{"formula": "BaAu2AgZn2", "sg": "P-3m1", "xc": "GGA-PBEsol", "lowest zone-centre optic mode frequency (negative when imaginary) [cm-1]": 50.33, "phonon-limited basal-plane resistivity at 300 K [micro-ohm cm]": 10.63, "phonon-limited electrical resistivity ρc at 300 K [micro-ohm cm]": 39.89, "e-ph coupling constant": 0.280, "average distance an electron travels between collisions at 300 K [nm]": 13.23}
{"formula": "Na8SF6", "sg": "#148", "xc": "r2SCAN meta-GGA", "formation energy [eV/atom]": -2.5}
{"formula": "indium nickel silicide (InNi2Si2)", "sg": "#139", "xc": "PET-OMat-S (machine-learned potential)", "formation energy [eV/atom]": -0.2}
{"formula": "scandium iron oxide (ScFeO3)", "sg": "#38", "xc": "SevenNet-0 (machine-learned potential)", "remark": "not the ground state; without LO-TO splitting", "ω_max(Γ) [cm-1]": 635}
{"formula": "silver gallium selenide (AgGaSe2)", "sg": "#156", "xc": "rev-vdW-DF2", "volume [Å3/atom]": 22, "measured": "AgGaSe2 (I-42d): volume = 24.42 Å³/atom (diffraction)"}
{"formula": "strontium iridium iron germanide (SrIrFeGe2)", "sg": "#22", "xc": "r2SCAN meta-GGA", "total magnetic moment per atom [μB per atom]": 0.5}
{"formula": "MgGa2GeN4", "sg": "#121", "xc": "GGA-PBEsol", "low-frequency dielectric constant": 10}
{"formula": "alpha-GeTe", "xc": "optB88-vdW", "remark": "doubtful: it includes the strain energy of another functional's geometry", "formation energy [eV/atom]": -0.1, "measured": "formation enthalpy = -33.5 kJ/mol"}
{"formula": "RuRh4Ti5", "sg": "P4/mmm", "xc": "GGA-PBEsol", "electronic density of states near the Fermi level (within about 0.2 eV) [states/eV per atom]": 1.173}
{"formula": "PtN2O2", "sg": "#166", "xc": "SevenNet-l3i5+D3(BJ) (machine-learned potential)", "volume [Å3/atom]": 15}
{"formula": "Y-Hf-In compound Y2HfIn3", "sg": "#123", "case": "constrained to the Sc2HfIn3 lattice", "xc": "r²SCAN+SOC", "electronic density of states near the Fermi level (within about 0.2 eV) [states/eV per atom]": 0.757}
{"formula": "Ta-Ti-Mo compound TaTi2Mo5", "sg": "#139", "xc": "r²SCAN+SOC", "electronic density of states near the Fermi level (within about 0.2 eV) [states/eV per atom]": 0.928}
{"formula": "Ta-Nb-Au compound Ta3Nb5Au2", "sg": "#38", "case": "at 2 GPa", "xc": "PET-MAD-S 1.6 (machine-learned potential)", "remark": "without LO-TO splitting", "ω_max(Γ) [cm-1]": 208}
{"formula": "ZrCuAl2", "sg": "Cmcm", "xc": "HSE06 hybrid DFT", "remark": "doubtful: it includes the strain energy of another functional's geometry", "formation energy [eV/atom]": -0.4}
{"formula": "27R-SiC", "case": "-3% axial strain in the [1-100] direction", "xc": "r2SCAN meta-GGA", "remark": "without LO-TO splitting", "ω_max(Γ) [cm-1]": 976, "measured": "unstrained SiC (3-layer polytype, F-43m): highest zone-centre phonon = 795 cm⁻¹ (Raman)"}
{"formula": "Sr-Y-Al compound SrYAl4", "sg": "#216", "case": "+1% (110) biaxial strain, out-of-plane dimension fixed", "xc": "PET-OMAD-S (machine-learned potential)", "lowest zone-centre optic mode frequency (negative when imaginary) [cm-1]": 126.6}
{"formula": "Au3Cu", "sg": "Pm-3m", "case": "+1.2% shear strain between [110] and [001]", "xc": "r2SCAN meta-GGA", "average nearest-neighbour interatomic distance [Å]": 2.824, "shortest center-to-vertex distance in the Cu coordination polyhedron [Å]": 2.824, "first-shell Cu bond distance (max.) [Å]": 2.848}
{"formula": "Ga3Al2P2Sb3", "sg": "#160", "xc": "r²SCAN+SOC", "calculated min. direct gap [eV]": 0.296}
{"formula": "Mg-Hf-Ir-Ga compound MgHfIrGa", "sg": "#216", "xc": "vdW-DF2", "volume [Å3/atom]": 18}
{"formula": "Ca2AuO2Br", "sg": "#166", "case": "-3% (0001) biaxial strain", "xc": "GGA-PBEsol", "low-frequency dielectric constant": 9}
{"formula": "yttrium gold silicide (YAu2Si2)", "sg": "#139", "xc": "PET-OMAD-S (machine-learned potential)", "remark": "without LO-TO splitting", "ω_max(Γ) [cm-1]": 495}
{"formula": "barium strontium zirconium oxide (BaSrZr2O6)", "sg": "#146", "xc": "r2SCAN meta-GGA", "low-frequency dielectric constant": 14}
{"formula": "strontium cadmium fluoride (SrCd2F6)", "sg": "#162", "xc": "r2SCAN meta-GGA", "electron effective mass m* [mₑ]": 0.55}
{"formula": "Li-Ta-Ir-Al compound LiTaIrAl", "sg": "#216", "case": "at 4 GPa", "xc": "GGA-PBEsol", "low-frequency dielectric constant": 32}
{"formula": "Sc2AuCu", "sg": "Fm-3m", "xc": "r2SCAN meta-GGA", "ρ [g/cm³]": 7.977, "average nearest-neighbour interatomic distance [Å]": 2.872, "lattice constant a [Å]": 6.633, "mean bond length between the Sc site and its 8 nearest neighbours [Å]": 2.872}
{"formula": "copper titanium phosphide (CuTi2P3)", "sg": "#115", "xc": "PBEsol+DMFT", "maximum long-time d-shell magnetic moment in the paramagnetic phase [Bohr magnetons]": 0.123, "largest unscreened (instantaneous) d-shell local moment [Bohr magnetons]": 1.590, "quasiparticle mass enhancement factor m*/mb": 1.123}
{"formula": "W-Pt-Ni compound WPt2Ni", "sg": "#139", "case": "constrained to the WRu2Ni lattice", "xc": "GGA-PBEsol", "total magnetic moment per atom [μB per atom]": 0.0}
{"formula": "delafossite PdCoO2", "sg": "#166", "xc": "GGA-PBEsol", "intrinsic resistivity at 300 K [micro-ohm cm]": 4, "measured": "resistivity = 3.05 μΩ cm (in the basal plane, 295 K, ion-beam-patterned bars)"}
{"formula": "LiAgB2Se4", "sg": "#82", "xc": "MACE-MPA-0 (machine-learned potential)", "lowest zone-centre optic mode frequency (negative when imaginary) [cm-1]": 62.64}
{"formula": "In2GaSbAs2", "sg": "#44", "xc": "r²SCAN+D3(BJ)+SOC", "remark": "doubtful: the gap is so narrow that the bands may be crossed or inverted", "calculated band gap [eV]": 0.0}
{"formula": "calcium magnesium germanide (CaMgGe)", "sg": "#129", "xc": "r²SCAN-L", "formation energy [eV/atom]": -0.6}
{"formula": "NaAuBaTeSe", "sg": "#3", "xc": "GGA-PBEsol", "remark": "without LO-TO splitting", "ω_max(Γ) [cm-1]": 225}